Calculated properties

Within DFT-HSE06, tetragonal Sr$_{3}$PbSe$_{4}$ (P4/mmm) is found to have a calculated band gap of 1.79 eV.

Within DFT-HSE06, tetragonal Mg$_{4}$CuAl (I422) is found to have a cell volume per atom of 19.7 Å³ per atom.

PdAuIn2 (Fm-3m) was studied in BEEF-vdW, where its cell volume per atom equals 20.0 Å³ per atom.

tetragonal SrCu$_{2}$O$_{2}$ (I4$_{1}$/amd) (-2% strain applied along the [001] axis) was studied in DFT-PBEsol, where its cell volume per atom equals 14.3 Å³ per atom.

C54 TiSi$_{2}$ (Fddd) (+1.6% biaxial strain parallel to (100), zero out-of-plane strain) was studied in optB88-vdW, where its average DOS within approximately ±0.2 eV of the Fermi level equals 0.391 states/eV per atom.

orthorhombic Nb$_{5}$Mo (Cmmm) was studied in DFT (LDA), where its average DOS within approximately ±0.2 eV of the Fermi level equals 1.188 states/eV per atom.

Within DFT-HSE06, orthorhombic ZrVNiSi$_{3}$ (Amm2) is found to have an average DOS within approximately ±0.2 eV of the Fermi level of 0.332 states/eV per atom.

monoclinic Ca$_{3}$La$_{3}$Rh$_{3}$Pd$_{2}$Pt (C2) was studied in DFT-r2SCAN, where its calculated density equals 7.421 g/cc, its mean nearest-neighbour (NN) spacing equals 2.865 Å, its cell parameter a equals 9.272 Å, its b-axis lattice constant equals 11.23 Å, its lattice parameter c equals 5.772 Å and its interaxial angle β in the conventional cell equals 111.0 degrees.

CdZn2S2Se (C222) was studied in DFT-PBEsol, where its cell volume per atom equals 19.7 Å³ per atom.

Ni2B (I4/mcm) (-1% biaxial strain in the (001) plane) was studied in HSE03, where its average DOS within approximately ±0.2 eV of the Fermi level equals 0.393 states/eV per atom, its strain-induced change in total energy equals 2.558 meV/atom and its avg. in-plane stress (+ = tension) equals -5.169 GPa.

Experiment gives unstrained NbAs (I41md) a volume of 17.39 Å³/atom (diffraction). Within HISS+SOC, NbAs (I41md) (+1.2% biaxial strain in the (100) plane) is found to have a cell volume per atom of 17.3 Å³ per atom.

Within HLE17, BaMg2As2 (Fddd) (on the lattice of BaMg2P2) is found to have a calculated minimum direct band gap of 1.588 eV.

Within DFT (LDA), trigonal LiIrO$_{2}$ (P$\bar{3}$m1) (remark: without LO-TO splitting) is found to have a highest-frequency Γ mode without LO–TO splitting of 545 cm^-1.

orthorhombic Pb$_{3}$SnTe$_{4}$ (Cmmm) was studied in BEEF-vdW, where its E$_{form}$ equals -0.39 eV/atom.

Measurements on CaTe (Fm-3m) find a bulk modulus of 42 GPa (powder). Within DFT-PBEsol, rock-salt CaTe is found to have a compression modulus of 41 GPa.

Within CHGNet 0.3.0 (machine-learned potential), tetragonal SrNiSi (P4/nmm) (-1% equibiaxial strain in (001)) (remark: doubtful: it relaxed to a cell whose proportions differ from the given one's by over 8%) is found to have a cell volume per atom of 23.2 Å³ per atom.

tetragonal BaMgAl (I4/mmm) was studied in PET-OMAD-S (machine-learned potential), where its G$_{H}$ equals 13.87 GPa, its Young's modulus (Voigt–Reuss–Hill average) equals 35.02 GPa, its single-crystal elastic constant C11 equals 54.95 GPa, its single-crystal elastic constant C12 equals 3.64 GPa, its single-crystal elastic constant C13 equals 16.15 GPa and its single-crystal elastic constant C33 equals 39.63 GPa.

Within DFT-r2SCAN, hexagonal HfCuGe (P$\bar{6}$m2) is found to have a c-axis resistivity–mean free path product of 11.47 10⁻¹⁶ Ω m².

W2ReS5Te (Cm) was studied in r2SCAN+D3(BJ), where its calculated density equals 7.970 g/cc, its mean nearest-neighbour (NN) spacing equals 2.422 Å, its cell parameter a equals 15.81 Å, its b-axis lattice constant equals 3.272 Å, its lattice parameter c equals 7.473 Å and its interaxial angle β in the conventional cell equals 114.8 degrees.

Within rVV10, trigonal TeAsF (P3m1) (remark: doubtful: it relaxed to a cell whose proportions differ from the given one's by over 8%) is found to have a frequency of the lowest Γ-point optical mode (negative values denote imaginary frequencies) of 64.52 cm^-1.

Within SevenNet-l3i5 (machine-learned potential), CdHg4S3Te2 (Cm) is found to have an E$_{form}$ of -0.19 eV/atom.

triclinic CaMg$_{3}$Ta$_{2}$N$_{6}$ (P1) was studied in DFT-PBEsol (remark: without LO-TO splitting), where its highest-frequency Γ mode without LO–TO splitting equals 866 cm^-1.

monoclinic Ni$_{3}$Cu$_{2}$Pt (C2/m) was studied in DFT-PBEsol, where its excess enthalpy over a mechanical mixture of R$\bar{3}$m NiPt and R$\bar{3}$m NiCu equals -6.457 meV/atom, its ν$_{VRH}$ equals 0.336, its longitudinal sound velocity v$_{l}$ (polycrystalline) equals 5.189 km s⁻¹, its polycrystalline transverse sound velocity equals 2.580 km s⁻¹ and its Θ$_{D}$ (elastic) equals 381.2 K.

When unstrained AlAs (zinc blende, F-43m) is measured, the highest zone-centre phonon is 363 cm⁻¹ (Raman). Within PET-MAD-S 1.6+D3(BJ) (machine-learned potential), AlAs (Pa-3) (on the lattice of GaAs) (remark: without LO-TO splitting) is found to have a highest-frequency Γ mode without LO–TO splitting of 375 cm^-1.